{"compound": "rhombohedral Ga5N3P2", "space_group": "R-3m, No. 166", "method": "r²SCAN+SOC", "ΔHf [eV per atom]": 0.10}
{"compound": "Ti2GeO", "space_group": "R-3m", "method": "hybrid DFT (HSE06)", "V/N [Å³ per atom]": 12.5}
{"compound": "rhombohedral magnesium metasilicate", "space_group": "R32, No. 155", "method": "hybrid DFT (HSE06)", "calculated Eg [eV]": 7.20, "experiment": "MgSiO3 (enstatite, Pbca): band gap = 8.8 eV (300 K, normal-incidence specular reflectance)"}
{"compound": "La2CuAsS5", "space_group": "Ima2", "method": "DFT-PBEsol", "lowest optical phonon frequency at Γ (imaginary shown as negative) [1/cm]": 34.12, "average high-frequency dielectric constant": 11.65, "zero-frequency electronic refractive index (directional average)": 3.414}
{"compound": "orthorhombic Pd5Mg", "space_group": "Cmmm, No. 65", "method": "rMS-RPBEl", "V/N [Å³ per atom]": 15.0}
{"compound": "cubic RbCs2PF6", "space_group": "Fm-3m, No. 225", "method": "PET-MAD-S 1.6 (machine-learned potential)", "remark": "without LO-TO splitting", "maximum zone-center phonon frequency (no LO-TO splitting) [1/cm]": 460}
{"compound": "orthorhombic Pb2OFBr", "space_group": "Cmme, No. 67", "method": "DFT-PBEsol", "V/N [Å³ per atom]": 21.4}
{"compound": "BaCa3Zn2", "space_group": "P4mm", "system": "on the lattice of BaSr3Zn2", "method": "DFT (r2SCAN)", "remark": "without LO-TO splitting", "maximum zone-center phonon frequency (no LO-TO splitting) [1/cm]": 137}
{"compound": "tetragonal Ag2Ca3Ge", "space_group": "P4/mmm, No. 123", "method": "DFT-PBEsol", "remark": "without LO-TO splitting", "maximum zone-center phonon frequency (no LO-TO splitting) [1/cm]": 191}
{"compound": "tetragonal SnMg2SiAs4", "space_group": "I-4, No. 82", "method": "DFT (LDA)", "effective mass of electrons [mₑ]": 0.10}
{"compound": "L21 SnPd2Hf", "method": "PET-OMat-S (machine-learned potential)", "lowest optical phonon frequency at Γ (imaginary shown as negative) [1/cm]": 80.08}
{"compound": "tetragonal SnCaS2", "space_group": "P4/mmm, No. 123", "system": "biaxial ε∥ = -1.5%, (001) plane", "method": "DFT (r2SCAN)", "strain-induced change in total energy [meV per atom]": 5.372, "mean biaxial stress (tension positive) [GPa]": -2.508}
{"compound": "cubic Au3Ge", "space_group": "Pm-3m, No. 221", "method": "vdW-DF3-opt2", "ΔHf [eV per atom]": 0.09}
{"compound": "rhombohedral ScCdAsSe", "space_group": "R3m, No. 160", "method": "hybrid DFT (HSE06)", "remark": "doubtful", "hole conductivity effective mass (directional harmonic mean) [mₑ]": 1.643}
{"compound": "cubic GaAgRhMg", "space_group": "F-43m, No. 216", "method": "PET-OMAD-S (machine-learned potential)", "ΔHf [eV per atom]": -0.36}
{"compound": "cubic Pd2P", "space_group": "Fm-3m, No. 225", "method": "SG4", "V/N [Å³ per atom]": 15.0}
{"compound": "orthorhombic W3Ta2Ti", "space_group": "Cmm2, No. 35", "method": "optB88-vdW", "ΔHf [eV per atom]": -0.01}
{"compound": "tetragonal Pt3CaB", "space_group": "P4mm, No. 99", "method": "DFT-PBEsol", "lowest optical phonon frequency at Γ (imaginary shown as negative) [1/cm]": 95.63, "phonon-limited in-plane resistivity ρab at room temperature [μΩ·cm]": 23.17, "300 K lattice-scattering resistivity along c [μΩ·cm]": 23.05, "λ": 0.445, "electron mean free path (EMFP) at room temperature [nm]": 7.790}
{"compound": "rhombohedral lead hafnate", "space_group": "R3m, No. 160", "method": "HSE12s", "calculated Eg [eV]": 4.28, "experiment": "PbHfO3 (perovskite, Pbam): band gap = 3.4 eV (optical measurement)"}
{"compound": "cubic MnBa2TeO6", "space_group": "Fm-3m, No. 225", "method": "PBEsol+DMFT", "remark": "not the ground state", "largest screened d-shell local moment in the paramagnetic phase [μB]": 4.788, "largest instantaneous d-shell magnetic moment [μB]": 4.811}
{"compound": "trigonal VZrI6", "space_group": "P-31m, No. 162", "method": "HSE06+D3(BJ)", "remark": "not the ground state", "magnetization M [μB per atom]": 0.38}
{"compound": "cubic sodium sulfide", "method": "DFT (LDA)", "remark": "without LO-TO splitting", "maximum zone-center phonon frequency (no LO-TO splitting) [1/cm]": 221}
{"compound": "chalcopyrite ZnSiP2", "space_group": "I-42d", "system": "-3% uniaxial strain along [110], other dimensions held", "method": "DFT (r2SCAN)", "average nearest-neighbour interatomic distance [Å]": 2.254, "shortest P–neighbor distance in the first coordination shell [Å]": 2.231, "distance from phosphorus to the furthest atom in its first coordination sphere [Å]": 2.343}
{"compound": "tetragonal Bi2Ba5OTe", "space_group": "P4/mmm, No. 123", "method": "MACE-MPA-0 (machine-learned potential)", "V/N [Å³ per atom]": 40.4}
{"compound": "Hg3PbS4", "space_group": "P-43m", "method": "DFT-PBEsol", "ΔHf [eV per atom]": -0.19}
{"compound": "monoclinic Hg3CdSSe3", "space_group": "Pm, No. 6", "method": "Stillinger-Weber (force field)", "V/N [Å³ per atom]": 27.2}
{"compound": "cubic PtTiSi", "space_group": "F-43m, No. 216", "method": "PBEsol+DMFT", "largest screened d-shell local moment in the paramagnetic phase [μB]": 0.000, "largest instantaneous d-shell magnetic moment [μB]": 1.573}
{"compound": "Sn3VS7Te", "space_group": "P3m1", "method": "r²SCAN+D3(BJ)", "magnetization M [μB per atom]": 0.10}
{"compound": "tetragonal In6PAs5", "space_group": "P-4m2, No. 115", "method": "DFT-PBEsol", "remark": "without LO-TO splitting", "maximum zone-center phonon frequency (no LO-TO splitting) [1/cm]": 300}
{"compound": "rhombohedral Zn6CdS7", "space_group": "R3m, No. 160", "system": "sheared by +1.8% between the [11-20] and [0001] axes", "method": "hybrid DFT (HSE06)", "calculated minimum direct energy gap [eV]": 2.753, "strain-induced change in total energy [meV per atom]": 0.559, "shear stress component [GPa]": 0.481}
{"compound": "trigonal SnNi2MnSc2", "space_group": "P-3m1, No. 164", "method": "PBEsol+SOC", "magnetization M [μB per atom]": 0.63}
{"compound": "wurtzite GaP", "space_group": "P63mc", "system": "-2.25% biaxial strain in the (11-20) plane", "method": "QSGW", "calculated minimum direct energy gap [eV]": 2.391, "experiment": "GaP (P63mc): band gap = 2.19 eV (nanostructure, film, 10 K, photoluminescence excitation)"}